Task: estimate the PET-OMat-S (machine-learned potential) result for Mg2SSe in R-3m (biaxial ε∥ = -1.2%, (11-20) plane) (remark: without LO-TO splitting).
Answer: highest Γ-point phonon frequency 341 1/cm

Task: estimate the DFT-PBEsol result for SnSiO4 in Cmmm (+2.4% biaxial strain in the (001) plane, other dimensions held) (remark: without LO-TO splitting).
Answer: highest Γ-point phonon frequency 765 1/cm

Q: What does PBE+D3 give for A-type Lu2O3 in P-3m1 (remark: without LO-TO splitting)?
A: The highest Γ-point phonon frequency is 524 1/cm.
In the lab, Lu2O3 (Ia-3) shows a highest zone-centre phonon of 612 cm⁻¹ (Raman).

Task: estimate the DFT-PBE result for ZrAgZnC2 in I-4m2 (biaxial ε∥ = -1.6%, (001) plane) (remark: without LO-TO splitting).
Answer: highest Γ-point phonon frequency 614 1/cm

Q: What does PET-OMAD-S+D3(BJ) (machine-learned potential) give for HfSSe in P3m1 (remark: without LO-TO splitting)?
A: The highest Γ-point phonon frequency is 309 1/cm.

Task: estimate the DFT-PBEsol result for SrPbO2 in Pma2 (remark: without LO-TO splitting).
Answer: highest Γ-point phonon frequency 327 1/cm

Task: estimate the SevenNet-0 (machine-learned potential) result for LaLuO3 in P3m1 (biaxial ε∥ = -2.4%, (0001) plane) (remark: without LO-TO splitting).
Answer: highest Γ-point phonon frequency 519 1/cm

Task: estimate the PET-OMat-S (machine-learned potential) result for o-HfO2 in Pca2_1 (uniaxial strain ε = +1.6% along [100]) (remark: without LO-TO splitting).
Answer: highest Γ-point phonon frequency 719 1/cm
In experiments on unstrained HfO2 (P21/c), the highest zone-centre phonon is 773 cm⁻¹ (Raman scattering).

Q: What does DFT-PBE give for InScAl2N4 in P-42m (keeping the InGaAl2N4 lattice) (remark: without LO-TO splitting)?
A: The highest Γ-point phonon frequency is 686 1/cm.

Task: estimate the DFT-PBE result for Pd2Si in Fm-3m (+1.5% biaxial strain in the (001) plane, other dimensions held) (remark: without LO-TO splitting).
Answer: highest Γ-point phonon frequency 287 1/cm

Task: estimate the DFT-PBEsol result for In2O in Pn-3m (remark: without LO-TO splitting).
Answer: highest Γ-point phonon frequency 319 1/cm

Task: estimate the SevenNet-0 (machine-learned potential) result for MoWO5 in Amm2 (remark: without LO-TO splitting).
Answer: highest Γ-point phonon frequency 754 1/cm

Task: estimate the DFT-PBEsol result for PdPt in P4/mmm (keeping the PdNi lattice) (remark: without LO-TO splitting).
Answer: highest Γ-point phonon frequency 313 1/cm

Task: estimate the optB88-vdW result for graphite (C) in P63/mmc (-2.4% biaxial strain in the (0001) plane) (remark: without LO-TO splitting).
Answer: highest Γ-point phonon frequency 1737 1/cm
As measured, unstrained C (graphite, P63/mmc) has a highest zone-centre phonon of 1588 cm⁻¹ (E1u infrared-active mode, infrared spectroscopy).

Q: What does MACE-MPA-0 (machine-learned potential) give for Ga4P3As in Amm2 (remark: without LO-TO splitting)?
A: The highest Γ-point phonon frequency is 346 1/cm.

Task: estimate the DFT-r2SCAN result for CdZnS2 in P-4m2 (remark: without LO-TO splitting).
Answer: highest Γ-point phonon frequency 308 1/cm

Q: What does DFT-PBE give for CdZnSeTe in P3m1 (uniaxial strain ε = -4.5% along [1-100]) (remark: without LO-TO splitting)?
A: The highest Γ-point phonon frequency is 197 1/cm.

Q: What does revPBE+D3 give for In3GaSb4 in P-43m (remark: doubtful; without LO-TO splitting)?
A: The highest Γ-point phonon frequency is 189 1/cm.

Q: What does DFT-r2SCAN give for SnSi4C5 in P3m1 (remark: without LO-TO splitting)?
A: The highest Γ-point phonon frequency is 937 1/cm.

Q: What does DFT-PBEsol give for CoAl3 in Pm-3m (uniaxial strain ε = -2.4% along [111]) (remark: without LO-TO splitting)?
A: The highest Γ-point phonon frequency is 428 1/cm.

Task: estimate the MACE-MPA-0 (machine-learned potential) result for cubic BaTiO3 in Pm-3m (-4.5% biaxial strain in the (001) plane, other dimensions held) (remark: without LO-TO splitting).
Answer: highest Γ-point phonon frequency 537 1/cm
In the lab, unstrained BaTiO3 (P4mm) shows a highest zone-centre phonon of 515 cm⁻¹ (single crystal, Raman).

Q: What does PET-OMAD-S (machine-learned potential) give for ZrVC2 in P4/mmm (remark: without LO-TO splitting)?
A: The highest Γ-point phonon frequency is 721 1/cm.

Q: What does DFT (LDA) give for wurtzite InAs in P6_3mc (biaxial ε∥ = +2.4%, (11-20) plane) (remark: without LO-TO splitting)?
A: The highest Γ-point phonon frequency is 209 1/cm.
Measurements on InAs (P63mc) find a highest zone-centre phonon of 217.2 cm⁻¹ (nanostructure, 78 K, Raman scattering).

Task: estimate the Stillinger-Weber (force field) result for zincblende CdTe (uniaxially strained by +1.6% along [001], zero transverse strain) (remark: without LO-TO splitting).
Answer: highest Γ-point phonon frequency 168 1/cm
Experiment gives unstrained CdTe (F-43m) a highest zone-centre phonon of 141 cm⁻¹ (Raman scattering).

Task: estimate the DFT-PBEsol result for GaP in R-3m (-0.75% biaxial strain in the (0001) plane) (remark: without LO-TO splitting).
Answer: highest Γ-point phonon frequency 462 1/cm
In the lab, unstrained GaP (zinc blende, F-43m) shows a highest zone-centre phonon of 367 cm⁻¹ (Raman spectroscopy).

Task: estimate the DFT-PBE result for a sheet of NbWS4 (+1.5% biaxial strain in its plane) (remark: without LO-TO splitting).
Answer: highest Γ-point phonon frequency 380 1/cm

Q: What does DFT-PBEsol give for Ti2SiGe in P-6m2 (biaxial ε∥ = -2.4%, (0001) plane) (remark: without LO-TO splitting)?
A: The highest Γ-point phonon frequency is 421 1/cm.

Task: estimate the DFT-PBEsol result for B2 FeSi (remark: without LO-TO splitting).
Answer: highest Γ-point phonon frequency 328 1/cm
In the lab, FeSi (cubic B20, P213) shows a highest zone-centre phonon of 436 cm⁻¹ (Raman scattering).

Q: What does DFT (LDA) give for TaNbC2 in P-6m2 (biaxial ε∥ = +1.6%, (0001) plane) (remark: without LO-TO splitting)?
A: The highest Γ-point phonon frequency is 714 1/cm.

Q: What does DFT-PBEsol give for wurtzite MgO in P63mc (-0.8% uniaxial strain along [1-100]) (remark: without LO-TO splitting)?
A: The highest Γ-point phonon frequency is 528 1/cm.
Measurements on unstrained MgO (rocksalt, Fm-3m) find a highest zone-centre phonon of 401 cm⁻¹ (powder, IR absorption).

Q: What does DFT-PBE give for ZrTiPd2Sn2 in P-4m2 (external pressure of 2 GPa) (remark: without LO-TO splitting)?
A: The highest Γ-point phonon frequency is 220 1/cm.

Task: estimate the optB88-vdW result for bulk Janus 3R-MoSSe (biaxial ε∥ = -3%, (0001) plane) (remark: without LO-TO splitting).
Answer: highest Γ-point phonon frequency 432 1/cm
When MoSSe (Janus 2H-type monolayer, P3m1) is measured, the highest zone-centre phonon is 444 cm⁻¹ (monolayer, 10 K, Raman).